Relaxed structures from a DFT study of Rh on Sn's site in SnO2 (P42/mnm)

They can include metastable forms and reference structures, such as a clean host or a free molecule. Learned potentials proposed many of the starting structures, and made any amorphous part.

A periodic cell (O48RhSn23, charge +1, net moment 2 μB), relaxed in DD-RSH-CAM with forces of up to 0.12 eV/Å left:
72
Lattice="9.5187 0 0 0 9.5187 0 0 0 9.6027" pbc="T T T"
O 8.642 0.877 1.504
O 0.879 8.641 1.506
O 3.824 0.911 1.593
Sn 2.371 2.37 1.612
Sn 7.135 2.385 1.587
O 0.912 3.824 1.593
O 5.676 3.844 1.591
O 3.844 5.675 1.59
O 8.608 5.695 1.593
Sn 2.386 7.134 1.587
Sn 7.15 7.149 1.612
O 5.696 8.608 1.593
Sn 0.001 0 3.196
Sn 4.76 0 3.196
O 6.246 1.443 3.185
O 1.451 1.452 3.197
O 3.298 3.296 3.198
O 8.077 3.273 3.185
Sn 0.001 4.759 3.196
Sn 4.76 4.759 3.198
O 1.444 6.246 3.185
O 6.223 6.223 3.198
O 3.275 8.075 3.185
O 8.069 8.068 3.197
O 3.849 0.926 4.799
O 8.604 0.915 4.8
Sn 2.383 2.382 4.8
Sn 7.143 2.377 4.8
O 0.927 3.849 4.8
O 5.683 3.837 4.8
O 3.837 5.682 4.8
O 8.594 5.67 4.8
Sn 2.378 7.142 4.8
Sn 7.137 7.137 4.8
O 0.917 8.603 4.799
O 5.671 8.593 4.8
Sn 0.001 0 6.403
Sn 4.76 0 6.404
O 6.246 1.444 6.415
O 1.452 1.45 6.403
O 3.298 3.296 6.401
O 8.076 3.273 6.415
Sn 0.001 4.759 6.404
Sn 4.76 4.759 6.401
O 1.444 6.246 6.415
O 6.223 6.222 6.401
O 3.274 8.076 6.415
O 8.07 8.067 6.403
O 3.825 0.911 8.007
Sn 2.371 2.37 7.987
Sn 7.135 2.385 8.013
O 0.912 3.824 8.007
O 5.676 3.844 8.009
O 3.844 5.675 8.009
O 8.608 5.694 8.007
Sn 2.386 7.134 8.012
Sn 7.15 7.149 7.988
O 5.696 8.608 8.007
O 8.642 0.877 8.094
O 0.878 8.642 8.095
Rh 0.001 0 9.602
Sn 4.76 0 9.601
O 1.375 1.374 9.601
O 6.218 1.464 9.601
O 3.264 3.262 9.601
O 8.056 3.302 9.601
Sn 0.001 4.759 9.601
Sn 4.76 4.759 9.601
O 1.465 6.217 9.601
O 6.257 6.256 9.601
O 3.303 8.054 9.601
O 8.146 8.145 9.601

A periodic cell (O48RhSn23, net moment 1 μB), relaxed in DD-RSH-CAM with forces of up to 0.12 eV/Å left:
72
Lattice="9.5187 0 0 0 9.5187 0 0 0 9.6027" pbc="T T T"
O 3.829 0.911 1.596
O 8.623 0.895 1.555
Sn 2.359 2.358 1.598
Sn 7.153 2.366 1.588
O 0.913 3.829 1.596
O 5.683 3.838 1.592
O 3.838 5.681 1.591
O 8.608 5.69 1.596
Sn 2.368 7.152 1.589
Sn 7.162 7.161 1.598
O 0.898 8.623 1.556
O 5.691 8.608 1.596
Sn 0.001 0 3.184
Sn 4.76 0 3.196
O 1.46 1.46 3.206
O 6.232 1.452 3.193
O 3.298 3.296 3.192
O 8.068 3.287 3.193
Sn 0.001 4.759 3.196
Sn 4.76 4.759 3.191
O 1.452 6.232 3.193
O 6.223 6.223 3.192
O 3.288 8.066 3.193
O 8.06 8.059 3.206
O 3.85 0.925 4.8
O 8.603 0.916 4.8
Sn 2.386 2.385 4.8
Sn 7.143 2.376 4.8
O 5.68 3.84 4.8
O 0.926 3.85 4.8
O 3.84 5.679 4.8
O 8.594 5.669 4.799
Sn 2.377 7.142 4.8
Sn 7.134 7.134 4.8
O 0.918 8.602 4.8
O 5.67 8.594 4.8
Sn 0.001 0 6.416
Sn 4.76 0 6.404
O 1.46 1.46 6.394
O 6.232 1.452 6.406
O 3.298 3.296 6.407
O 8.068 3.287 6.406
Sn 0.001 4.759 6.404
Sn 4.76 4.759 6.409
O 1.452 6.232 6.406
O 6.223 6.223 6.407
O 3.289 8.066 6.406
O 8.061 8.059 6.394
O 3.83 0.911 8.003
O 8.623 0.896 8.044
Sn 2.359 2.358 8.001
Sn 7.153 2.367 8.011
O 0.913 3.829 8.004
O 5.682 3.838 8.008
O 3.838 5.681 8.008
O 8.608 5.689 8.003
Sn 2.368 7.152 8.011
Sn 7.162 7.161 8.002
O 0.897 8.623 8.045
O 5.691 8.608 8.004
Rh 0.001 0 9.601
Sn 4.76 0 9.601
O 1.397 1.397 9.601
O 6.211 1.465 9.601
O 3.273 3.271 9.601
O 8.055 3.308 9.601
Sn 0.001 4.759 9.601
Sn 4.76 4.759 9.601
O 1.465 6.211 9.601
O 6.247 6.247 9.601
O 3.309 8.053 9.601
O 8.123 8.121 9.601

A periodic cell (O48RhSn23, charge -1), relaxed in DD-RSH-CAM with forces of up to 0.12 eV/Å left:
72
Lattice="9.5187 0 0 0 9.5187 0 0 0 9.6027" pbc="T T T"
Rh 0 0.001 0
O 3.841 0.915 1.601
O 8.605 0.912 1.596
Sn 2.356 2.355 1.583
Sn 7.166 2.353 1.592
O 0.918 3.842 1.601
O 5.688 3.833 1.598
O 3.833 5.686 1.597
O 8.603 5.677 1.601
Sn 2.354 7.165 1.593
Sn 7.165 7.164 1.583
O 0.916 8.606 1.595
O 5.679 8.603 1.601
Sn 0.001 0 3.171
Sn 4.76 0 3.196
O 1.467 1.468 3.209
O 6.22 1.46 3.203
O 3.299 3.297 3.191
O 8.061 3.299 3.203
Sn 0.001 4.759 3.196
Sn 4.76 4.759 3.188
O 1.459 6.221 3.203
O 6.222 6.222 3.191
O 3.301 8.06 3.203
O 8.053 8.051 3.209
O 3.849 0.924 4.799
O 8.604 0.915 4.8
Sn 2.386 2.385 4.8
Sn 7.146 2.373 4.8
O 0.925 3.85 4.8
O 5.679 3.841 4.8
O 3.841 5.677 4.8
O 8.595 5.669 4.8
Sn 2.374 7.145 4.8
Sn 7.135 7.133 4.8
O 0.917 8.604 4.8
O 5.671 8.595 4.8
Sn 0.001 0 6.428
Sn 4.76 0 6.403
O 1.467 1.468 6.391
O 6.22 1.459 6.397
O 3.299 3.297 6.409
O 8.062 3.298 6.397
Sn 0.001 4.759 6.403
Sn 4.76 4.759 6.412
O 1.459 6.22 6.397
O 6.221 6.222 6.409
O 3.301 8.059 6.397
O 8.054 8.051 6.391
O 3.842 0.915 7.998
O 8.605 0.912 8.004
Sn 2.356 2.355 8.016
Sn 7.167 2.353 8.008
O 0.918 3.842 7.998
O 5.688 3.833 8.002
O 3.833 5.686 8.002
O 8.603 5.676 7.998
Sn 2.354 7.166 8.007
Sn 7.164 7.163 8.016
O 0.915 8.607 8.005
O 5.679 8.603 7.999
Sn 4.76 0 9.601
O 1.451 1.453 9.601
O 6.206 1.468 9.601
O 3.298 3.296 9.601
O 8.053 3.313 9.601
Sn 0.001 4.759 9.601
Sn 4.76 4.759 9.601
O 1.468 6.207 9.601
O 6.223 6.223 9.601
O 3.315 8.05 9.601
O 8.069 8.065 9.6

A periodic cell (O48RhSn23, charge +3, net moment 2 μB), relaxed in DD-RSH-CAM:
72
Lattice="9.5187 0 0 0 9.5187 0 0 0 9.6027" pbc="T T T"
O 6.215 1.469 0.017
O 8.072 3.267 0.023
O 8.569 0.852 1.49
O 0.852 8.643 1.498
O 3.799 0.922 1.579
Sn 7.018 2.489 1.597
O 0.923 3.8 1.582
O 5.619 3.894 1.61
O 3.832 5.687 1.586
O 8.607 5.683 1.593
Sn 2.383 7.128 1.582
Sn 7.131 7.13 1.616
O 5.679 8.606 1.596
Sn 2.465 2.463 1.672
O 1.449 1.458 3.164
O 6.225 1.456 3.168
O 3.317 3.335 3.249
O 8.069 3.269 3.161
Sn 4.748 4.829 3.225
Sn 9.517 4.759 3.198
O 6.231 6.247 3.207
O 1.437 6.253 3.188
O 3.245 8.088 3.184
O 8.085 8.096 3.174
Sn 0.089 9.449 3.248
Sn 4.75 9.51 3.199
O 8.607 0.934 4.741
O 3.83 0.915 4.8
Sn 2.373 2.372 4.8
Sn 7.133 2.383 4.787
O 0.916 3.829 4.799
O 5.711 3.856 4.776
O 3.856 5.71 4.824
O 8.604 5.681 4.8
Sn 2.384 7.132 4.813
Sn 7.159 7.158 4.8
O 5.683 8.603 4.8
O 0.935 8.606 4.858
Sn 9.45 0.089 6.352
O 1.459 1.448 6.435
O 6.253 1.437 6.412
O 8.089 3.244 6.415
O 3.336 3.316 6.351
Sn 4.83 4.747 6.374
Sn 9.511 4.749 6.401
O 1.456 6.225 6.432
O 6.248 6.23 6.392
O 3.271 8.068 6.439
O 8.097 8.084 6.426
Sn 4.76 9.516 6.402
Sn 2.464 2.464 7.927
O 3.801 0.922 8.018
Sn 7.129 2.382 8.017
O 0.923 3.798 8.02
O 5.688 3.832 8.014
O 3.894 5.618 7.989
O 8.606 5.678 8.004
Sn 2.49 7.017 8.003
Sn 7.131 7.13 7.984
O 5.684 8.607 8.007
O 8.644 0.851 8.101
O 0.853 8.568 8.109
O 1.35 1.35 9.601
O 3.275 3.273 9.601
Sn 4.778 4.777 9.601
Sn 9.515 4.763 9.601
O 1.469 6.214 9.583
O 6.246 6.245 9.601
O 3.269 8.071 9.577
O 8.091 8.09 9.601
Rh 9.436 9.435 9.601
Sn 4.764 9.514 9.601

A periodic cell (O48RhSn23, charge +2, net moment 3 μB), relaxed in DD-RSH-CAM with forces of up to 0.11 eV/Å left:
72
Lattice="9.5187 0 0 0 9.5187 0 0 0 9.6027" pbc="T T T"
O 3.266 3.278 0.001
Sn 0.005 4.77 -0.001
Sn 4.745 4.816 0.013
O 6.245 6.256 0.003
O 8.106 8.076 0.002
Rh 9.454 9.437 0.012
O 8.645 0.863 1.484
O 0.868 8.588 1.541
O 3.813 0.929 1.579
Sn 7.13 2.391 1.579
O 0.922 3.802 1.581
O 5.672 3.851 1.579
O 3.837 5.681 1.608
O 8.605 5.668 1.599
Sn 2.37 7.143 1.59
Sn 7.155 7.143 1.618
O 5.696 8.617 1.594
Sn 2.451 2.452 1.671
O 6.247 1.446 3.179
O 1.474 1.472 3.183
O 3.333 3.329 3.241
O 8.086 3.261 3.177
Sn 0.002 4.756 3.2
Sn 4.802 4.779 3.205
O 1.46 6.218 3.19
O 6.241 6.235 3.203
O 3.283 8.075 3.182
O 8.071 8.078 3.199
Sn 0.026 9.513 3.17
Sn 4.761 9.515 3.196
O 3.846 0.928 4.802
O 8.637 0.912 4.796
Sn 2.379 2.377 4.798
Sn 7.157 2.368 4.796
O 0.921 3.834 4.806
O 5.715 3.853 4.808
O 3.865 5.706 4.79
O 8.6 5.676 4.805
Sn 2.398 7.126 4.79
Sn 7.158 7.159 4.801
O 0.956 8.59 4.762
O 5.684 8.607 4.804
Sn 0.076 9.468 6.34
O 1.457 1.462 6.43
O 6.245 1.454 6.425
O 3.322 3.33 6.359
O 8.078 3.264 6.431
Sn 0.004 4.759 6.402
Sn 4.77 4.811 6.377
O 1.447 6.245 6.413
O 6.239 6.247 6.399
O 3.265 8.086 6.414
O 8.086 8.096 6.424
Sn 4.759 9.515 6.4
Sn 2.462 2.45 7.935
O 3.821 0.932 8.013
Sn 7.033 2.485 8.005
O 0.921 3.792 8.018
O 5.624 3.894 8.008
O 3.835 5.689 7.999
O 8.606 5.675 8.002
Sn 2.384 7.14 8.013
Sn 7.145 7.138 7.994
O 5.696 8.616 8.001
O 8.588 0.855 8.113
O 0.865 8.65 8.089
O 1.363 1.34 9.598
O 6.215 1.474 9.582
O 8.069 3.284 9.578
O 1.472 6.208 9.594
O 3.295 8.069 9.599
Sn 4.769 9.511 9.601

A periodic cell (O48RhSn23, charge +3, net moment 4 μB), relaxed in HSE06:
72
Lattice="9.5187 0 0 0 9.5187 0 0 0 9.6027" pbc="T T T"
O 6.221 1.458 0.011
O 8.076 3.268 0.018
O 8.598 0.865 1.488
O 0.864 8.644 1.499
O 3.805 0.917 1.581
Sn 7.044 2.461 1.596
O 0.923 3.798 1.579
O 5.634 3.876 1.605
O 3.835 5.684 1.586
O 8.605 5.687 1.594
Sn 2.391 7.122 1.585
Sn 7.128 7.126 1.614
O 5.683 8.598 1.594
Sn 2.451 2.441 1.658
O 6.236 1.44 3.171
O 1.45 1.456 3.168
O 3.317 3.328 3.238
O 8.081 3.264 3.164
Sn 0.002 4.755 3.198
Sn 4.752 4.811 3.217
O 6.23 6.24 3.21
O 1.431 6.255 3.184
O 3.247 8.092 3.183
O 8.086 8.102 3.167
Sn 0.072 9.477 3.244
Sn 4.753 9.509 3.2
O 3.832 0.92 4.8
O 8.603 0.935 4.756
Sn 2.377 2.376 4.8
Sn 7.134 2.381 4.79
O 0.921 3.832 4.8
O 5.709 3.85 4.782
O 3.851 5.708 4.818
O 8.599 5.685 4.797
Sn 2.381 7.133 4.81
Sn 7.161 7.16 4.8
O 0.937 8.603 4.843
O 5.686 8.598 4.803
Sn 4.756 0.001 6.402
Sn 9.478 0.071 6.356
O 1.457 1.449 6.431
O 6.255 1.43 6.415
O 8.093 3.246 6.417
O 3.329 3.316 6.362
Sn 4.812 4.751 6.382
Sn 9.51 4.752 6.399
O 1.441 6.235 6.429
O 6.24 6.229 6.389
O 3.264 8.08 6.435
O 8.103 8.085 6.433
Sn 2.442 2.45 7.942
O 3.799 0.922 8.021
Sn 7.124 2.39 8.015
O 0.918 3.804 8.018
O 5.685 3.834 8.013
O 3.877 5.633 7.995
O 8.599 5.681 8.005
Sn 2.462 7.043 8.004
Sn 7.127 7.127 7.985
O 5.688 8.604 8.006
O 8.645 0.863 8.101
O 0.866 8.598 8.111
O 1.342 1.341 9.601
O 3.274 3.273 9.601
Sn 4.771 4.77 9.601
Sn 9.514 4.763 9.601
O 1.458 6.22 9.589
O 6.241 6.24 9.601
O 3.269 8.075 9.581
O 8.1 8.099 9.601
Sn 4.764 9.513 9.601
Rh 9.451 9.45 9.601

A periodic cell (O48RhSn23, charge +2, net moment 3 μB), relaxed in HSE06 with forces of up to 0.13 eV/Å left:
72
Lattice="9.5187 0 0 0 9.5187 0 0 0 9.6027" pbc="T T T"
Sn 4.77 4.777 -0.001
O 8.636 0.87 1.484
O 0.879 8.635 1.498
O 3.805 0.922 1.58
Sn 7.124 2.402 1.585
O 0.922 3.805 1.58
O 5.672 3.849 1.594
O 3.845 5.675 1.592
O 8.608 5.694 1.595
Sn 2.396 7.131 1.585
Sn 7.135 7.136 1.621
O 5.695 8.61 1.594
Sn 2.441 2.442 1.659
Sn 0.019 0.006 3.2
Sn 4.761 0 3.198
O 6.246 1.443 3.179
O 1.464 1.466 3.177
O 3.325 3.326 3.235
O 8.09 3.268 3.178
Sn 0.002 4.759 3.198
Sn 4.78 4.786 3.209
O 1.445 6.243 3.181
O 6.231 6.232 3.207
O 3.271 8.088 3.179
O 8.079 8.084 3.183
O 3.847 0.934 4.798
O 8.616 0.929 4.798
Sn 2.379 2.379 4.799
Sn 7.148 2.378 4.798
O 0.93 3.843 4.799
O 5.709 3.847 4.797
O 3.851 5.707 4.801
O 8.597 5.679 4.799
Sn 2.382 7.144 4.799
Sn 7.158 7.158 4.798
O 0.932 8.611 4.797
O 5.681 8.599 4.8
Sn 0.017 0.008 6.393
Sn 4.76 0 6.4
O 6.252 1.438 6.42
O 1.466 1.463 6.42
O 3.326 3.326 6.363
O 8.092 3.264 6.421
Sn 0.003 4.759 6.4
Sn 4.785 4.78 6.387
O 1.443 6.244 6.418
O 6.233 6.231 6.389
O 3.268 8.089 6.419
O 8.081 8.084 6.414
Sn 2.442 2.441 7.937
O 3.81 0.925 8.016
Sn 7.122 2.405 8.015
O 0.922 3.805 8.018
O 5.67 3.849 8.007
O 3.849 5.673 8.003
O 8.605 5.69 8.002
Sn 2.399 7.126 8.012
Sn 7.135 7.133 7.975
O 5.695 8.606 8.003
O 8.647 0.875 8.111
O 0.871 8.632 8.102
O 1.346 1.341 9.595
O 6.217 1.464 9.6
O 3.268 3.27 9.6
O 8.067 3.303 9.601
Sn -0.001 4.771 9.6
O 1.466 6.214 9.599
O 6.25 6.253 9.6
O 3.303 8.068 9.598
O 8.107 8.101 9.597
Rh 9.436 9.433 9.596
Sn 4.77 9.516 9.599

A periodic cell (O48RhSn23, charge +2, net moment 1 μB), relaxed in DD-RSH-CAM with forces of up to 0.40 eV/Å left:
72
Lattice="9.5187 0 0 0 9.5187 0 0 0 9.6027" pbc="T T T"
O 8.671 0.898 1.487
O 0.897 8.669 1.488
O 3.833 0.914 1.595
Sn 2.394 2.393 1.627
Sn 7.13 2.398 1.587
O 0.915 3.833 1.595
O 5.67 3.85 1.593
O 3.851 5.67 1.593
O 8.598 5.715 1.582
Sn 2.399 7.129 1.586
O 5.715 8.598 1.583
Sn 7.069 7.069 1.674
Sn 4.763 0.001 3.2
O 1.448 1.447 3.181
O 6.255 1.438 3.178
O 3.29 3.289 3.212
O 8.075 3.28 3.182
Sn 4.741 4.74 3.214
Sn 0.001 4.763 3.2
O 6.197 6.196 3.241
O 1.439 6.254 3.178
O 3.281 8.074 3.182
O 8.055 8.055 3.179
Sn 9.513 9.511 3.197
O 3.845 0.923 4.8
O 8.596 0.906 4.8
Sn 2.36 2.359 4.8
Sn 7.144 2.378 4.8
O 0.924 3.844 4.8
O 5.667 3.812 4.8
O 3.813 5.666 4.8
O 8.597 5.681 4.8
Sn 2.379 7.143 4.8
Sn 7.148 7.147 4.8
O 0.907 8.595 4.8
O 5.682 8.596 4.8
Sn 4.763 0 6.399
O 1.448 1.447 6.418
O 6.255 1.438 6.422
O 3.29 3.289 6.387
O 8.075 3.28 6.418
Sn 4.741 4.74 6.386
Sn 0.001 4.762 6.399
O 6.197 6.196 6.358
O 1.439 6.254 6.422
O 3.281 8.074 6.418
O 8.056 8.054 6.421
Sn 9.512 9.512 6.403
Sn 7.07 7.069 7.926
O 3.833 0.914 8.004
Sn 2.394 2.393 7.973
Sn 7.13 2.398 8.013
O 0.915 3.832 8.004
O 5.67 3.85 8.007
O 3.851 5.67 8.007
O 8.599 5.714 8.017
Sn 2.399 7.129 8.013
O 5.716 8.598 8.018
O 8.67 0.896 8.112
O 0.899 8.671 8.112
Sn 4.755 0.003 9.601
Rh 0.101 0.1 9.601
O 1.409 1.408 9.601
O 6.229 1.454 9.601
O 3.264 3.263 9.601
O 8.052 3.312 9.601
Sn 4.744 4.743 9.601
Sn 0.004 4.755 9.601
O 1.455 6.228 9.601
O 6.255 6.255 9.601
O 3.313 8.051 9.601
O 8.173 8.172 9.601
